With r²SCAN+rVV10, we obtain for Cl4Cu2Sn [I422, tetragonal] a density of 4.30 g/cm³, an energy above the lowest-energy combination of other phases of 81 meV per atom and an E_coh of 3.23 eV atom⁻¹.
Calculations on CaRh2Sc [Fm-3m, cubic] with r²SCAN yield a density of 6.80 g/cm³, an energy above the lowest-energy combination of other phases of 91 meV per atom, an E_coh of 4.89 eV atom⁻¹ and a total density of states (TDOS) at E_F of 0.34 per eV per atom.
Calculations on Al2HgTe4 [I-4, tetragonal] with r²SCAN+rVV10 yield a magnetization M of 0.00 μ_B/atom.
With VASP (PBEsol), we obtain for silicon–germanium with 45% germanium content, grown at 600 °C and doped with gallium to 10^15.1 atoms/cm³ (remark: in holes, at the solubility limit) a log10 of the doping limit per cubic centimeter of 20.22.
Calculations on Ba2InSbO6 [Fm-3m] with r²SCAN yield a magnetization M of 0.00 μ_B/atom.
Calculations on K3YF6 [P21/c] with r²SCAN yield a magnetization M of 0.00 μ_B/atom.
With r²SCAN, we obtain for Si: the Si(001) surface with 1 Al and 3 N added, structure 9f3c71 a total energy change from the initial state of -5.10 eV.
Calculations on LiTl2AlF6 [Fm-3m] with r²SCAN+rVV10 yield a ΔH_f of -3.00 eV atom⁻¹.
Experiment gives CuLaSi (P63/mmc) a volume of 21.41 Å³/atom (diffraction). With r²SCAN, we obtain for CuLaSi [P6_3/mmc, hexagonal] a V/N of 21.5 Å^3/atom.
With vdW-DF-cx, we obtain for Ac2I2Tl [P-3m1, trigonal] a density of 7.25 g/cm³, an energy above the lowest-energy combination of other phases of 67 meV per atom and a total density of states (TDOS) at E_F of 0.47 per eV per atom.
Calculations on Ti3IrGa5 [P-62m] with r²SCAN yield a V/N of 15.7 Å^3/atom.
Calculations on BrEu2P [R-3m, rhombohedral] with r²SCAN+rVV10 yield a largest local moment of 6.80 μB, a magnetisation μ_0M of 1.44 T, an absolute value of the spin polarization at E_F of 96 % and a magnetic energy difference ΔE = E_other − E_FM (lowest-energy other order) of 5 meV per magnetic atom.